First-principles data

- HgSO4 (#216): LDA direction-averaged hole mass mh (harmonic mean) 5.896 mₑ, elastic stiffness constant C11 63.80 GPa, elastic stiffness constant C12 71.68 GPa, elastic stiffness constant C44 -11.86 GPa
- TaCuAl (Cmmm): MACE-MPA-0 (machine-learned potential) enthalpy of formation -0.10 eV atom⁻¹
- NiCoO2 (#166), +2.25% biaxial strain in the (0001) plane: GGA-PBEsol energy relative to the unstrained structure 8.638 meV atom⁻¹, avg. in-plane stress (+ = tension) 6.676 GPa
- ordered In0.6Ga0.4P (#160): PET-OMat-S (machine-learned potential) cell volume per atom 24.2 Å^3/atom
- BaCaZr2O6 (#121): GGA-PBEsol (remark: without LO-TO splitting) maximum zone-center phonon frequency (no LO-TO splitting) 783 cm^-1
- Cs2LaTa2O8 (P4/mmm), +1.6% uniaxial strain along [100]: GGA-PBE theoretical band gap 0.00 eV
- PbSnO3 (#99): HSE theoretical Eg^dir 2.857 eV; vs experimental value: PbSnO3 (Fd-3m): band gap = 2.8 eV (powder, UV-vis diffuse reflectance)
- Cs3MoF6 (#225), at 15 GPa: HSE06@PBE theoretical band gap 3.94 eV
- RuNiGeSi (P4mm): SevenNet-0 (machine-learned potential) (remark: without LO-TO splitting) maximum zone-center phonon frequency (no LO-TO splitting) 363 cm^-1
- Hf3Ta2 (#156): GGA-PBEsol enthalpy of formation 0.21 eV atom⁻¹
- ordered Hg0.5Zn0.5S (#156): HSE06@PBE theoretical Eg^dir 1.248 eV
- PtSSe, freestanding sheet: RPBE (remark: without LO-TO splitting) maximum zone-center phonon frequency (no LO-TO splitting) 306 cm^-1
- RhCo3Ni4Al8 (P4/mmm), +2.25% shear strain between [110] and [001]: r²SCAN density of states N(E) averaged over approximately EF ± 0.4 eV 0.498 states/eV per atom, energy relative to the unstrained structure 2.623 meV atom⁻¹, shear stress 3.183 GPa
- Ba2BiIrO6 (#225): GGA-PBEsol (remark: doubtful) largest local magnetic moment (spin contribution) 1.127 Bohr magnetons
- MgZnSe2 (R3m): GLLB-SC theoretical band gap 2.97 eV
- ordered Si0.125Ge0.875 (#38), +3.6% shear strain between [100] and [010]: Tersoff (force field) energy relative to the unstrained structure 4.110 meV atom⁻¹, shear stress 1.631 GPa
- Pb4S2SeTe (#47): GGA-PBEsol cell volume per atom 28.4 Å^3/atom
- CuPt-ordered Ga0.5Al0.5As, +1.2% uniaxial strain along [0001]: GGA-PBE energy relative to the unstrained structure 1.223 meV atom⁻¹, axial stress under uniaxial loading (tensile positive) 1.435 GPa
- Pb2RuSnO6 (#123): GGA-PBE (remark: doubtful) spin polarization P close to the Fermi level -7.60 %, largest local magnetic moment (spin contribution) 1.054 Bohr magnetons
- In4PAs2Sb (#6), -1.5% biaxial strain in the (001) plane: MACE-MPA-0 (machine-learned potential) energy relative to the unstrained structure 4.211 meV atom⁻¹, avg. in-plane stress (+ = tension) -1.500 GPa
- ScTaInC (#187): LDA density of states N(E) averaged over approximately EF ± 0.2 eV 0.361 states/eV per atom
- InGa5N6 (Cm), -1.5% biaxial strain in the (001) plane: SevenNet-l3i5 (machine-learned potential) energy relative to the unstrained structure 5.069 meV atom⁻¹, avg. in-plane stress (+ = tension) -4.432 GPa
- MgCuBi (#216), on the lattice of MgCuSn: r²SCAN density of states N(E) averaged over approximately EF ± 0.2 eV 0.132 states/eV per atom
- HfZrTiN3 (P-6m2): GGA-PBE enthalpy of formation -1.65 eV atom⁻¹
- Na4MgAu (I422): GGA-PBEsol lattice parameter along the a axis 7.840 angstrom, lattice parameter c 5.401 angstrom, ρ 3.133 g/cm³, average nearest-neighbor distance ⟨dNN⟩ 3.055 angstrom
- BaPbSn2O6 (Amm2), +3% biaxial strain in the (001) plane, other dimensions held: HSE06@PBE theoretical Eg^dir 1.996 eV
- HfFe2 (#227): r²SCAN bulk modulus B0 154 GPa
- NbZrO4 (#123): LDA theoretical band gap 0.00 eV
- Cs2SnCoO3 (Pnma): PBE+U cell volume per atom 26.6 Å^3/atom
- Al2Ga4P3As3 (#1): GGA-PBEsol cell volume per atom 21.4 Å^3/atom
- In6Mn2PtO8 (Fm-3m): r²SCAN total magnetic moment per atom 0.00 μB per atom
- calcite-type FeCO3, no spin: GGA-PBEsol (remark: doubtful) relative energy vs. the run started from ferromagnetic order 436.3 meV per Fe atom